ZnNb<sub>3</sub>Zr [P4mm]
functional: DFT-r2SCAN
density: 7.94 g/cm³
energy above competing phases: 33 meV/atom
cohesive energy: 5.39 eV/atom
states at Fermi level: 0.98 per eV per atom

Co<sub>4</sub>MnVGe<sub>2</sub> [I4<sub>1</sub>/amd]
functional: DFT-r2SCAN
net magnetic moment: 1.00 μB per atom

ZnCaSrP<sub>2</sub> [Cmc2<sub>1</sub>]
functional: DD-r2SCANH with spin-orbit coupling
excess of the least direct gap over the band gap by DD-r2SCANH: 0.67 eV

Si<sub>2</sub>Te<sub>3</sub> [P6<sub>1</sub>22]
functional: phonons at Γ and the response to a field (r2SCAN+rVV10)
static permittivity, as AMSET was given it: 8.4
polar phonon's effective energy: 22 meV

CuPrRaS<sub>3</sub> [Pnma]
functional: r2SCAN+rVV10
density: 6.08 g/cm³
energy above competing phases: 33 meV/atom

InYO<sub>2</sub>F<sub>2</sub> [P2<sub>1</sub>]
functional: DFT-HSE06
computed least direct gap: 4.21 eV

HgS [C2/c], temperature: 600, bands: hse06, carriers: electrons, doping: 19
functional: r2SCAN's bands fitted to HSE06's (with spin-orbit coupling)
band gap of the bands used, in HSE06 with spin-orbit coupling: 2.55 eV

(010) Nb<sub>2</sub>AlGdO<sub>6</sub> surface [C2/m]
functional: DFT-r2SCAN
ionization potential: 3.58 eV

LiBO<sub>2</sub> [Cmc2<sub>1</sub>]
functional: DFT-r2SCAN
volume: 9.5 Å³ per atom
experiment: LiBO2 (P21/c): volume = 9.26 Å³/atom (diffraction)

NaBaInTe2 [P3m1]
functional: at 0 K, r2SCAN+rVV10
largest clamped Pockels coefficient r: 10.69 pm/V
largest clamped n³r: 168.9 pm/V
clamped n³r over the permittivity along the field in the best direction: 14.73 pm/V

AlIn<sub>3</sub>N<sub>4</sub> [I-42m]
functional: r2SCAN+rVV10
mean linear thermal expansion at 300 K in the full quasi-harmonic approximation by r2SCAN: 3.6 10⁻⁶/K
share of the positive part of the expansion at 300 K that modes with a negative Grüneisen parameter cancel, by r2SCAN with dispersion forces: 6 %
thermoelastic relaxation strength at 300 K by r2SCAN with dispersion forces: 2.52 parts per thousand

(100) WO<sub>3</sub> surface [P2/c]
functional: DFT-r2SCAN
remark: may be polar
surface energy: 2.30 J/m²

K<sub>2</sub>SiS<sub>4</sub> [P-1]
functional: DFT-r2SCAN
formation energy: -1.09 eV per atom

Be<sub>10</sub>Mn<sub>4</sub>YbAs<sub>10</sub> [C2/m]
functional: DFT-r2SCAN
net magnetic moment: 0.00 μB per atom

NiY<sub>2</sub>GeO<sub>6</sub> [P2<sub>1</sub>/c], temperature: 300
functional: r2SCAN+U
share of the heat-carrying phonons' scattering that is by four-phonon collisions at 300 K by the Boltzmann equation in r2SCAN+U: 4.5 %
free path beyond which half of the heat is carried at 300 K by the Boltzmann equation in r2SCAN+U: 47.2 nm

Ti2W3Al [R-3m]
functional: DFT-r2SCAN
density: 11.12 g/cm³
energy above competing phases: 232 meV/atom
cohesive energy: 6.12 eV/atom
states at Fermi level: 1.01 per eV per atom